DFT results

Crystal & Symmetry & Case & Functional & Remark & Result & experimental value \\
\hline
CoHfGe & Pnma & - & r2SCAN, for the best-conducting or the mean polarisation & above a zero of ε1 at 0.38 eV that is too damped to count & energy of the lowest plasmon for the best-conducting or the mean polarisation 19.73 eV & - \\
ZnBaB$_2$O$_5$ & C2 & - & DFT-r2SCAN & - & lattice thermal conductivity along a at 300 K by the Boltzmann equation in r2SCAN 4.33 W/(m K); lattice thermal conductivity along b at 300 K by the Boltzmann equation in r2SCAN 2.68 W/(m K); lattice thermal conductivity along c at 300 K by the Boltzmann equation in r2SCAN 2.26 W/(m K); free path beyond which half of the heat is carried at 300 K by the Boltzmann equation in r2SCAN 24.9 nm; mean lattice thermal conductivity with one isotope of each element at 300 K by the Boltzmann equation in r2SCAN 3.05 W/(m K); share of the heat-carrying phonons' scattering that is by four-phonon collisions at 300 K by the Boltzmann equation in r2SCAN 19.3 % & - \\
Mg2Cd3Se5 & I-4m2 & (100) surface & DFT-r2SCAN & - & surface energy 0.44 J/m² & - \\
Mg$_2$AsN$_3$ & Cmc2$_1$ & - & DFT-HSE06 & - & formation energy -0.54 eV per atom & - \\
Mn$_2$Ag$_3$Ba$_4$O$_4$Se$_4$ (001) & Ibam & - & DFT-r2SCAN & - & surface energy 0.57 J/m² & - \\
wurtzite MgSe & P63mc & start: r²SCAN & GW (G0W0@r2SCAN) & - & theoretical band gap 4.61 eV & MgSe (zincblende, F-43m): band gap 4.0 eV \\
Ga$_3$PSe$_3$ & R3m & - & DFT-HSE06 & - & complexity factor of the electrons in HSE06 1.2; electron mass in HSE06, in the lightest direction 0.19 mₑ; electron mass in HSE06, in the heaviest direction 0.29 mₑ; least vertical distance from the electrons' band to the next, near its edge, in HSE06 0.04 eV; assured complexity factor of the electrons in HSE06 1.1; assured density-of-states mass of the electrons in HSE06 0.25 mₑ & - \\
SnBa$_2$S$_4$ & P2$_1$/c & - & DD-r2SCANH with spin-orbit coupling & - & theoretical band gap 3.67 eV & - \\
B1 TaC & - & - & DFT-PBEsol & - & volume 10.9 Å³ per atom & volume 11.04 Å³/atom (diffraction) \\
wurtzite MgTe & - & - & DFT-HSE06 & - & lattice thermal conductivity along a at 300 K by the Boltzmann equation in HSE06 14.22 W/(m K); lattice thermal conductivity along b at 300 K by the Boltzmann equation in HSE06 14.22 W/(m K); lattice thermal conductivity along c at 300 K by the Boltzmann equation in HSE06 17.16 W/(m K); free path beyond which half of the heat is carried at 300 K by the Boltzmann equation in HSE06 116.5 nm; mean lattice thermal conductivity with one isotope of each element at 300 K by the Boltzmann equation in HSE06 15.93 W/(m K); share of the heat-carrying phonons' scattering that is by four-phonon collisions at 300 K by the Boltzmann equation in HSE06 20.6 % & - \\
TlNa$_7$ & Fm-3m & - & r2SCAN with the coupling to phonons & - & Sommerfeld coefficient γ in r2SCAN 8.21 mJ/(mol K²) & - \\
In$_3$SiO$_6$ & R-3 & - & DFT-PBEsol & - & logarithmic mean energy of the phonons that couple 24.4 meV; London penetration depth without defects 83 nm; coherence length without defects 185 nm; spread of the superconducting gap over the Fermi surface 12 %; product of λ and the phonons' mean square energy 671 meV² & - \\